| crystal | space group | case | theory | remark | result | measured |
|---|---|---|---|---|---|---|
| Zn3S2Te | R3m | neutral O interstitial (O_{i}), relative to the pure elements, supercell of 24 atoms | hybrid DFT (HSE06) | doubtful: it includes the strain energy of another functional's geometry | defect formation enthalpy ΔH_f -0.1 eV | - |
| Mn2La2O3Se2 | I4/mmm | (100) surface plane, thickness t = 6.0 Å | WC | not the ground state; doubtful: it includes the strain energy of another functional's geometry | specific surface energy 1.0 J/m² | - |
| Cu5Mg | F-43m | neutral antisite Mg on the Cu sublattice (Mg_{Cu}) (6-fold site), Cu-rich limit, 48-atom supercell | AM05 | doubtful: it includes the strain energy of another functional's geometry | defect formation enthalpy ΔH_f 0.4 eV | - |
| Zn3AuIr2 | P4/mmm | (110) surface plane, thickness t = 8.7 Å | DFT (r2SCAN) | - | mean nearest-neighbour distance 2.587 angstrom; slab thickness d between the centres of the outermost atoms 6.901 angstrom; shortest interatomic distance d_min 2.523 angstrom | - |
| Pt3ZrSe5Te3 | P3m1 | neutral Se vacancy defect (Vac_{Se}) (site 3 of 5), 36-site supercell | LAK | - | density of states within about 0.4 eV of the Fermi energy 0.321 states/eV per atom | - |
| hexagonal CoMnGe | - | - | BLYP | - | density of states within about 0.4 eV of the Fermi energy 0.849 states/eV per atom; spin polarization near E_F -18.69 %; largest local magnetic moment (spin contribution) 2.809 μB | ordered moment = 2.4 μB (hexagonal Ni2In-type, for Mn, NMR) |
| Ba4Cu4TeSSe4 | P-1 | - | DFT-LDA | - | calculated band gap E_g 0.8 eV | - |
| Cu10MoV | C2/m | - | DFT (r2SCAN) | doubtful | net spin moment 0.1 μ_B/atom | - |
| NiPt2 | I4/mmm | (001) surface plane, thickness t = 16.5 Å | DFT (PBEsol) | - | net spin moment 0.5 μ_B/atom | - |
| Cu4Hf3Si4 | C2/m | neutral antisite Cu on the Hf sublattice (Cu_{Hf}) (6-fold site), relative to the pure elements, supercell of 33 atoms | DFT (PBEsol) | - | defect formation enthalpy ΔH_f 2.8 eV | - |
| Mo3Ti | Cmmm | (100) surface plane, thickness t = 9.4 Å | DFT (PBEsol) | - | density of states within about 0.2 eV of the Fermi energy 1.274 states/eV per atom | - |
| In4Ba9 | I4/m | (101) surface plane, thickness t = 16.2 Å | HISS | - | density of states within about 0.2 eV of the Fermi energy 0.879 states/eV per atom | - |
| Hf2Co6B | Fm-3m | - | PBEsol+SOC | - | net spin moment 0.3 μ_B/atom | - |
| AlCu2Pt2 | R-3m | Pd-for-Pt substitution (Pd_{Pt}), 1 in every 14 substituted | DFT (PBEsol) | - | substitutional energy 0.0 eV | - |
| Al2NAs | Pmn2_1 | - | SevenNet-l3i5 (machine-learned potential) | - | V/N 16 A^3/atom | - |
| Cu2Y2Mg | P4/mbm | neutral Mg vacancy defect (Vac_{Mg}), relative to the pure elements, supercell of 30 atoms | DFT (r2SCAN) | - | defect formation enthalpy ΔH_f 1.6 eV | - |
| Ir4MnCa2P3 | P-4m2 | Cu-for-Ir substitution (Cu_{Ir}) (site 2 of 3), x_Cu = 25% | DFT (r2SCAN) | not the ground state | density of states within about 0.4 eV of the Fermi energy 0.541 states/eV per atom; spin polarization near E_F 6.37 %; total magnetic moment per cell 3.518 μB; largest local magnetic moment (spin contribution) 3.557 μB | - |
| Al3CrLa2 | P6_3/mmc | W-for-Cr substitution (W_{Cr}), 1 in every 6 substituted | vdW-DF2 | - | density of states within about 0.4 eV of the Fermi energy 0.729 states/eV per atom; spin polarization near E_F -12.81 %; total magnetic moment per cell 12.47 μB; largest local magnetic moment (spin contribution) 2.787 μB | - |
| Sn2InAg7Au2 | Amm2 | - | DFT (PBEsol) | - | density of states within about 0.4 eV of the Fermi energy 0.305 states/eV per atom | - |
| Fe2Pd8Au | C2/m | - | DFT (r2SCAN) | - | shortest interatomic distance d_min 2.621 angstrom | - |
| Cs2RbScF6 | Fm-3m | - | DFT-LDA | - | calculated minimum direct energy gap 6.262 eV | - |
| Mo3W4Nb2 | P-3m1 | - | DFT (r2SCAN) | - | unit-cell edge length a 4.512 angstrom; lattice parameter c 8.294 angstrom; calculated density 13.73 g/cm3; mean nearest-neighbour distance 2.743 angstrom; shortest interatomic distance d_min 2.721 angstrom | - |
| PdAu14In | Amm2 | neutral Au vacancy (site 4 of 7), 32-atom cell | HSE12s | - | density of states within about 0.4 eV of the Fermi energy 0.225 states/eV per atom | - |
| AlAgY | P-6m2 | (11-20) surface plane, thickness t = 4.6 Å | r2SCAN+D3(BJ)-ATM | doubtful: the cells may differ in a second way, such as a distortion that only some of them made, so their differences needn't come from the stated change | specific surface energy 1.5 J/m² | - |
| In3YLa2Te6 | C2/m | (010) surface plane, thickness t = 20.0 Å | DFT (PBEsol) | - | ionization potential 3.4 eV | - |
| Cd4PbS3Se2 | C2/m | Mn-for-Cd substitution (Mn_{Cd}) (next to 3 S and 3 Se), 1 in every 12 substituted | DFT (r2SCAN) | - | substitutional energy -0.4 eV | - |
| cadmium silicon arsenide | P-4m2 | Al-for-Si substitution (Al_{Si}), 1 in every 8 substituted | DFT (PBEsol) | - | density of states within about 0.4 eV of the Fermi energy 0.251 states/eV per atom | - |
| Pb2NaLiBr4Cl2 | P1 | - | DFT (PBEsol) | - | energy of mixing ΔE_mix (reference states: LiNaPb2Cl6 and LiNaPb2Br6, both in space group R3) 5.032 meV atom⁻¹; harmonic mean of the directional hole effective masses 1.327 m_0 | - |
| MoW2Ta | P4mm | (110) surface plane, thickness t = 6.7 Å | HSE12s | - | density of states within about 0.2 eV of the Fermi energy 0.790 states/eV per atom | - |
| Zn3Hg2Se3Te2 | Cm | (010) surface plane, thickness t = 6.3 Å | r2SCAN+D3(BJ)-ATM | - | ionization potential 5.6 eV | - |
| actinium oxychloride | P4/nmm | neutral Ac vacancy defect (Vac_{Ac}), 24-site supercell | DFT (r2SCAN) | - | mean radial displacement of the defect's first coordination shell (positive outward) 0.166 angstrom; maximum host-atom displacement Δr_max 0.169 angstrom | - |
| SrPdAg | Imma | - | hybrid DFT (HSE06) | - | V/N 22 A^3/atom | - |